Task: estimate the GW (G0W0@r2SCAN) result for GaIn2Sc2N5 in R-3m.
Answer: computed direct gap E_g,dir 2.612 eV

Task: estimate the HISS result for TiZrCa2N4 in P2/m (at 4 GPa).
Answer: computed direct gap E_g,dir 1.550 eV

Q: What does PBE0 give for Pb2Zn2S3Te in P3m1?
A: The computed direct gap E_g,dir is 2.249 eV.

Task: estimate the MN15 result for GeSi3 in P-4m2.
Answer: computed direct gap E_g,dir 2.393 eV

Q: What does r2SCAN+D3(BJ) give for Sn2ZrS3Se3 in P3m1?
A: The computed direct gap E_g,dir is 1.550 eV.

Q: What does HSE06 give for KRb2CsH4 in P4/mmm (-4.5% biaxial strain in the (001) plane)?
A: The computed direct gap E_g,dir is 3.144 eV, the total energy per atom referenced to zero strain is 11.81 meV per atom and the mean in-plane stress (negative in compression) is -1.678 GPa.

Task: estimate the ωB97X result for Zn2SeTe in Pmm2.
Answer: computed direct gap E_g,dir 6.172 eV
Experimentally, ZnSe0.5Te0.5 (alloy, F-43m) has a band gap of 2.12 eV.

Task: estimate the r²SCAN result for PtYSb in F-43m.
Answer: computed direct gap E_g,dir 0.445 eV
Experimentally, PtYSb (F-43m) has a band gap of 0.16 eV (high-temperature resistivity).